First-principles data

| compound | symmetry | case | functional | remark | result | observed |
|---|---|---|---|---|---|---|
| BaAu2 | P6/mmm | - | DFT-PBEsol | - | mean magnitude of the group velocity on the Fermi surface 6.799 10⁵ m/s | - |
| Ag (silver) | - | - | PW91 | - | mean magnitude of the group velocity on the Fermi surface 13.93 10⁵ m/s; Hill-averaged shear modulus GH 26.48 GPa; VRH-averaged elastic modulus E 72.54 GPa; stiffness matrix element C11 112.1 GPa; stiffness matrix element C12 82.99 GPa; stiffness matrix element C44 39.54 GPa | shear modulus 27 GPa (approximate), Young's modulus 75.8 GPa (fcc), C11 124 GPa (A1, single crystal, 298 K, adiabatic), C12 97.3 GPa (0 K, adiabatic), C44 46.1 GPa (fcc, 298 K) |
| NiW | P4/mmm | (001) in-plane biaxial strain of -1.2% | DFT-PBE | - | mean magnitude of the group velocity on the Fermi surface 3.929 10⁵ m/s; E(ε) − E(0) 4.806 meV/atom; average in-plane stress (tensile positive) -4.372 GPa | - |
| PtAgMg₂ | Fm3̄m | at 8 gigapascals | DFT (LDA) | doubtful | mean magnitude of the group velocity on the Fermi surface 10.78 10⁵ m/s | - |
| MgGePAs | R3m | - | PBE+D3(BJ) | doubtful | mean magnitude of the group velocity on the Fermi surface 3.184 10⁵ m/s | - |
| AuInSn | I4mm | - | DFT (LDA) | doubtful | mean magnitude of the group velocity on the Fermi surface 9.961 10⁵ m/s | - |
| PdGe (palladium monogermanide) | P6₃/mmc | - | rVV10 | doubtful | mean magnitude of the group velocity on the Fermi surface 6.546 10⁵ m/s | - |
| MoTiN₂ | P4/mmm | fixed TiNbN₂ cell | WC | doubtful | mean magnitude of the group velocity on the Fermi surface 5.172 10⁵ m/s | - |
| SnPdAg₂ | P3m1 | - | DFT (LDA) | - | mean magnitude of the group velocity on the Fermi surface 6.822 10⁵ m/s | - |
| ordered Sn₀.₅Si₀.₅Sb | P4/mmm | - | DFT-PBEsol | doubtful | mean magnitude of the group velocity on the Fermi surface 9.843 10⁵ m/s | - |
| SnAuCdLi | F4̄3m | fixed LiInAuSn cell | DFT-PBEsol | doubtful | mean magnitude of the group velocity on the Fermi surface 9.799 10⁵ m/s | - |
| InAl2 | I4/mmm | at 8 GPa | r²SCAN+rVV10 | doubtful | mean magnitude of the group velocity on the Fermi surface 12.28 10⁵ m/s | - |
| BaSi (barium monosilicide) | Cmcm | - | DFT (LDA) | doubtful | mean magnitude of the group velocity on the Fermi surface 2.723 10⁵ m/s | - |
| Bi₂GaTl | P4/mmm | - | LAK | doubtful | mean magnitude of the group velocity on the Fermi surface 6.342 10⁵ m/s | - |
| CsCl-type CoFe | - | - | DFT-r2SCAN | doubtful | mean magnitude of the group velocity on the Fermi surface 7.766 10⁵ m/s | - |
| Sn₂Au | Fm3̄m | - | DFT (LDA) | doubtful | mean magnitude of the group velocity on the Fermi surface 9.584 10⁵ m/s | - |
| InBi (indium bismuthide) | P4/nmm | - | DFT-PBEsol | doubtful | mean magnitude of the group velocity on the Fermi surface 6.643 10⁵ m/s | - |
| RuAl (ruthenium aluminide) | Pm3̄m | fixed NiAl cell | DFT-PBE | doubtful | mean magnitude of the group velocity on the Fermi surface 6.328 10⁵ m/s | - |
| ordered Si₀.₅Sn₀.₅ | P3̄m1 | - | TPSS | - | mean magnitude of the group velocity on the Fermi surface 4.574 10⁵ m/s | - |
| FeAu2Ni | P4/mmm | - | DFT-PBE | not the ground state | mean magnitude of the group velocity on the Fermi surface 2.327 10⁵ m/s; DOS spin polarization near EF -74.94 %; max. atomic spin moment ms 3.116 Bohr magnetons | - |
| ordered W₀.₅Mo₀.₅N | P3m1 | - | rVV10 | doubtful | mean magnitude of the group velocity on the Fermi surface 3.412 10⁵ m/s | - |
| PtCrTi₂ | Fm3̄m | - | LDA (VWN) | - | mean magnitude of the group velocity on the Fermi surface 3.025 10⁵ m/s | - |
| PtMo₃ | Pm3̄m | - | DFT (LDA) | doubtful | mean magnitude of the group velocity on the Fermi surface 6.072 10⁵ m/s | - |
| L12 AgCu₃ | Pm3̄m | (001) in-plane biaxial strain of -1% | DFT-PBEsol | doubtful | mean magnitude of the group velocity on the Fermi surface 8.519 10⁵ m/s | - |
| LiIn | R-3m | - | DFT-r2SCAN | doubtful | mean magnitude of the group velocity on the Fermi surface 8.855 10⁵ m/s | - |
| In₃Cu | P4/mmm | - | DFT-PBEsol | - | mean magnitude of the group velocity on the Fermi surface 9.913 10⁵ m/s | - |
| TiS₂ (titanium disulfide) | P3̄m1 | (0001) in-plane biaxial strain of +1.5% | PBE+D3(BJ) | - | mean magnitude of the group velocity on the Fermi surface 2.991 10⁵ m/s; E(ε) − E(0) 3.468 meV/atom; average in-plane stress (tensile positive) 2.489 GPa | - |
| Co₂FeMn | P2/m | (010) in-plane biaxial strain of +2.4% | DFT-PBEsol | - | mean magnitude of the group velocity on the Fermi surface 2.537 10⁵ m/s; DOS spin polarization near EF -2.00 %; max. atomic spin moment ms 2.513 Bohr magnetons; E(ε) − E(0) 11.98 meV/atom; average in-plane stress (tensile positive) 7.252 GPa | - |
| SnIn₂ | Fm3̄m | fixed Mg₂Sn cell | DFT-PBEsol | - | mean magnitude of the group velocity on the Fermi surface 9.960 10⁵ m/s; isotropically averaged Drude plasma energy 5.684 eV; orientation-averaged ρλ product 18.99 10⁻¹⁶ Ω m² | - |
| L12 InAg₃ | - | - | DFT-PBE | - | mean magnitude of the group velocity on the Fermi surface 11.82 10⁵ m/s; Hill-averaged shear modulus GH 20.59 GPa; VRH-averaged elastic modulus E 56.91 GPa; stiffness matrix element C11 92.45 GPa; stiffness matrix element C12 74.09 GPa; stiffness matrix element C44 35.05 GPa | InAg3 (alloy, P63/mmc): Young's modulus 82.3 GPa (303 K, nanoindentation) |
| L12 Ni₃Ge | Pm3̄m | - | DFT-PBEsol | - | mean magnitude of the group velocity on the Fermi surface 1.627 10⁵ m/s; isotropically averaged Drude plasma energy 1.776 eV; orientation-averaged ρλ product 25.48 10⁻¹⁶ Ω m² | - |
| δ-zirconium dihydride | - | - | DFT-PBEsol | - | mean magnitude of the group velocity on the Fermi surface 2.615 10⁵ m/s | - |